Formula & Symmetry & Functional & Remark & Result & measured \\
\hline
U2Ir2Ga & P4/mbm, tetragonal & PBEsol & - & mean atomic volume 19.1 Å3/atom & - \\
C13H12Cl2N2OZn & P-1, triclinic & vdW-DF-cx & - & theoretical bandgap energy 2.21 eV & - \\
ErZn5 & P6/mmm, hexagonal & r2SCAN & - & mean atomic volume 16.5 Å3/atom & volume = 17.54 Å³/atom (diffraction) \\
Sr3Zn6Sn3PbGe2 & Fmm2, orthorhombic & vdW-DF3-opt1 & doubtful: it includes the strain energy of another functional's geometry & formation energy per atom -0.33 eV/atom & - \\